{"compound": "Sr2ZrAlO6", "space_group": "Fm-3m", "method": "SCAN", "atomic volume [A^3/atom]": 12.4}
{"compound": "CaAgSbO4", "space_group": "#82", "method": "HSE06", "remark": "doubtful: it relaxed to a cell whose proportions differ from the given one's by over 8%", "atomic volume [A^3/atom]": 20.0}
{"compound": "PoCl", "space_group": "#12", "system": "+0.75% biaxial strain in the (001) plane", "method": "r²SCAN+rVV10", "atomic volume [A^3/atom]": 30.9}
{"compound": "LaTaO4", "space_group": "I41/amd", "method": "PBEsol", "atomic volume [A^3/atom]": 16.3, "experiment": "LaTaO4 (Cmc21): volume = 13.70 Å³/atom (diffraction)"}
{"compound": "bismuth sulfochloride (BiSCl)", "space_group": "#156", "method": "r²SCAN+D3(BJ)", "atomic volume [A^3/atom]": 28.1, "experiment": "BiSCl (Pnma): volume = 25.79 Å³/atom (diffraction)"}
{"compound": "InGa2AsSb2", "space_group": "P3m1", "method": "r2SCAN", "atomic volume [A^3/atom]": 28.9}
{"compound": "SnC", "space_group": "P3m1", "system": "+2.4% biaxial strain in the (0001) plane", "method": "PBEsol", "atomic volume [A^3/atom]": 16.6}
{"compound": "PtMo3Nb4", "space_group": "#47", "system": "+4.5% biaxial strain in the (001) plane", "method": "r2SCAN", "atomic volume [A^3/atom]": 17.4}
{"compound": "IrCrTa2", "space_group": "#123", "system": "-1.2% biaxial strain in the (001) plane", "method": "HSE06", "atomic volume [A^3/atom]": 15.1}
{"compound": "BiKRbCs", "space_group": "#216", "method": "PBEsol", "atomic volume [A^3/atom]": 43.1}
{"compound": "Sn2VTa", "space_group": "#44", "method": "r²SCAN+D3(BJ)", "atomic volume [A^3/atom]": 21.2}
{"compound": "Ir2Ta", "space_group": "#63", "method": "PBEsol", "atomic volume [A^3/atom]": 15.1}
{"compound": "Tl2S", "space_group": "P-3m1", "method": "PBEsol", "remark": "doubtful: it relaxed to a cell whose proportions differ from the given one's by over 8%", "atomic volume [A^3/atom]": 29.2, "experiment": "volume = 28.71 Å³/atom (diffraction)"}
{"compound": "gamma′-gallium selenide", "system": "at 1 GPa", "method": "r²SCAN+D3(BJ)", "atomic volume [A^3/atom]": 23.8, "experiment": "GaSe (P63/mmc) at ambient pressure: volume = 24.24 Å³/atom (diffraction)"}
{"compound": "Sc2CO", "space_group": "#166", "method": "HSE06", "atomic volume [A^3/atom]": 13.5}
{"compound": "ScLa3S4", "space_group": "#65", "method": "r2SCAN", "atomic volume [A^3/atom]": 23.6}
{"compound": "LaTeF", "space_group": "#187", "method": "PBEsol", "atomic volume [A^3/atom]": 23.4}
{"compound": "Ru2MoW3", "space_group": "#123", "method": "HSE12s", "atomic volume [A^3/atom]": 14.9}
{"compound": "InMoHfN", "space_group": "#164", "method": "r2SCAN", "atomic volume [A^3/atom]": 15.8}
{"compound": "Mg5CaAs4", "space_group": "#164", "method": "optB88-vdW", "atomic volume [A^3/atom]": 22.6}
{"compound": "C54 TiSi2", "space_group": "Fddd", "method": "MS-PBEl", "atomic volume [A^3/atom]": 14.1, "experiment": "volume = 14.14 Å³/atom (diffraction)"}
{"compound": "MgCd4S2Se3", "space_group": "R3m", "method": "PBEsol", "atomic volume [A^3/atom]": 26.3}
{"compound": "CdAg2S4", "space_group": "#88", "method": "LDA", "atomic volume [A^3/atom]": 19.1}
{"compound": "RuRbKS2Cl4", "space_group": "#119", "method": "SCAN+rVV10", "atomic volume [A^3/atom]": 24.7}
{"compound": "InGa2N3", "space_group": "I-4m2", "method": "MACE-MPA-0 (machine-learned potential)", "atomic volume [A^3/atom]": 13.0}
{"compound": "delta′-niobium nitride", "method": "LDA", "atomic volume [A^3/atom]": 10.2, "experiment": "volume = 10.55 Å³/atom (diffraction)"}
{"compound": "Si5C", "space_group": "P3m1", "system": "-1.6% biaxial strain in the (0001) plane", "method": "Tersoff (force field)", "atomic volume [A^3/atom]": 15.9}
{"compound": "FeTi2B6", "space_group": "#166", "method": "r2SCAN", "atomic volume [A^3/atom]": 8.5}
{"compound": "ZrGe", "space_group": "Cmcm", "system": "-3% biaxial strain in the (001) plane", "method": "HSE06", "atomic volume [A^3/atom]": 18.0}
{"compound": "calcite-type zinc carbonate", "method": "r2SCAN", "atomic volume [A^3/atom]": 9.3, "experiment": "volume = 9.39 Å³/atom (diffraction)"}
{"compound": "IrHfLiGe", "space_group": "#216", "method": "vdW-DF-cx", "atomic volume [A^3/atom]": 15.1}
{"compound": "Ti3Te", "space_group": "#221", "method": "PET-OMAD-S (machine-learned potential)", "atomic volume [A^3/atom]": 17.0}